DFT results

compound  space group  system  experiment  method  remark  result
In₅As₃SO₂  #25  -  -  GGA-PBEsol  -  enthalpy of formation -0.5 eV/atom
ZrNbO₄F  #17  -  -  r2SCAN+rVV10  -  calculated VBM–CBM gap 3.7 eV
ordered Ba₀.₅Sr₀.₂₅Ca₀.₂₅  #99  -  -  r2SCAN+SOC  -  density of states within about 0.2 eV of the Fermi energy 1.168 states/eV per atom; Fermi velocity averaged over the Fermi surface 2.181 10⁵ m/s
Ta2GaGe  R3m  -  -  WC  -  density of states within about 0.2 eV of the Fermi energy 0.598 states/eV per atom; Fermi velocity averaged over the Fermi surface 5.072 10⁵ m/s
rock-salt CdO  -  under biaxial strain of -0.8% in the (001) plane  -  GGA-PBEsol  -  lowest optical phonon frequency at Γ (imaginary shown as negative) 233.8 cm^-1
Hf₂TiC₂  #166  -  -  PET-OMAD-S (machine-learned potential)  -  lowest optical phonon frequency at Γ (imaginary shown as negative) 89.52 cm^-1
Sc₆Ga₂N  #225  under biaxial strain of -0.5% in the (001) plane  -  GGA-PBEsol  -  density of states within about 0.2 eV of the Fermi energy 0.811 states/eV per atom; E(ε) − E(0) 0.449 meV atom⁻¹; average in-plane stress (σxx + σyy)/2 (tensile > 0) -0.835 GPa
Ti₄IrZn₃  #123  -  -  rev-vdW-DF2  doubtful: it includes the strain energy of another functional's geometry  enthalpy of formation -0.4 eV/atom
HfAlC2  P4/mmm  -  -  r2SCAN-L  -  density of states within about 0.2 eV of the Fermi energy 0.611 states/eV per atom; Fermi velocity averaged over the Fermi surface 4.347 10⁵ m/s
NbTiC₂  #123  -  -  GGA-PBEsol  -  calculated VBM–CBM gap 0.0 eV
ordered GaP₀.₂₅As₀.₅Sb₀.₂₅  #160  -  -  HSE06 hybrid DFT  -  calculated minimum direct band gap 0.448 eV
As₂Se₃  #164  2 GPa  -  HSE06+D3  -  (V − V0)/V0 -5.207 %
CdSnSe₂  #123  -  -  r2SCAN meta-GGA  -  lowest optical phonon frequency at Γ (imaginary shown as negative) 37.77 cm^-1
AlCu  #191  +2.4% [11̄00] uniaxial strain, lateral dimensions fixed  -  SevenNet-0 (machine-learned potential)  without LO-TO splitting  ω_max(Γ) 341 cm^-1
ordered MoSSe₀.₅Te₀.₅  #8  under biaxial strain of -1% in the (100) plane  -  rVV10  without LO-TO splitting  ω_max(Γ) 407 cm^-1
Au₂AgIn₂Sn  #115  under biaxial strain of -1.5% in the (001) plane  -  HSE06 hybrid DFT  -  calculated VBM–CBM gap 0.0 eV
ReMoS3Te  P3m1  -  -  rev-vdW-DF2  -  density of states within about 0.2 eV of the Fermi energy 0.365 states/eV per atom
MgZnCdS₃  #1  -  -  GGA-PBEsol  without LO-TO splitting  ω_max(Γ) 351 cm^-1
Si₆GeCSn₄  #5  -  -  PET-OMat-S (machine-learned potential)  -  enthalpy of formation 0.3 eV/atom
KNaSe  #129  -  -  GAM  -  shear modulus (VRH average) 10.79 GPa; modulus of elasticity (Hill average) 27.12 GPa; single-crystal elastic constant C11 36.53 GPa; single-crystal elastic constant C12 4.22 GPa; single-crystal elastic constant C13 13.50 GPa
BeZnTe₂  #156  -  -  GGA-PBEsol  -  enthalpy of formation -0.3 eV/atom
ordered Hg₀.₂₅Cd₀.₇₅Se₀.₅Te₀.₅  #38  -  -  GGA-PBEsol  -  average volume per atom 31 A^3/atom
Au2ZnSiO4  I-4  -  -  r2SCAN+D3(BJ)  -  calculated VBM–CBM gap 0.0 eV
TiV₂Ga₃  #65  uniaxial [010] strain of -1.2%  -  GGA-PBEsol  -  average volume per atom 14 A^3/atom
Ni₂PdGe  #123  -  -  rVV10  -  enthalpy of formation -0.2 eV/atom
cubic BaSi₂  -  uniaxial [001] strain of +1.5%  -  SevenNet-l3i5 (machine-learned potential)  -  lowest optical phonon frequency at Γ (imaginary shown as negative) 51.38 cm^-1
HfIr₂In  #123  -  -  PET-OMat-S (machine-learned potential)  -  single-crystal elastic constant C44 79.72 GPa; polycrystalline Poisson's ratio ν (Hill average) 0.318; longitudinal sound velocity vl (polycrystalline) 4.328 km/s; polycrystalline shear wave velocity 2.235 km/s; Debye temperature from elastic constants 288.5 K
SrZnO₂  #166  under biaxial strain of -2.4% in the (0001) plane  SrZnO2 (Pnma): band gap = 3.95 eV (nanostructure, optical absorption edge)  HSE06 hybrid DFT  -  calculated VBM–CBM gap 3.8 eV
ZnMoN₂  #194  -  -  GGA-PBEsol  -  lowest optical phonon frequency at Γ (imaginary shown as negative) 67.33 cm^-1; mean high-frequency relative permittivity 14.23; mean phonon thermal conductivity κph at a temperature of 300 K 12.89 W m⁻¹ K⁻¹; lattice thermal conductivity perpendicular to the c axis at 300 K 16.80 W m⁻¹ K⁻¹; c-axis component of the lattice thermal conductivity tensor at 300 K 5.067 W m⁻¹ K⁻¹; average lattice thermal conductivity of the isotopically pure crystal at 300 K 13.92 W m⁻¹ K⁻¹
RbAlC₂O₆  #148  -  -  RPA@r2SCAN  -  enthalpy of formation -2.1 eV/atom
Ni₂PdS₄  #65  3 GPa  -  optB88-vdW  -  density of states within about 0.2 eV of the Fermi energy 0.556 states/eV per atom
Ga₅NAs₄  #160  -  -  r2SCAN+rVV10  -  average volume per atom 20 A^3/atom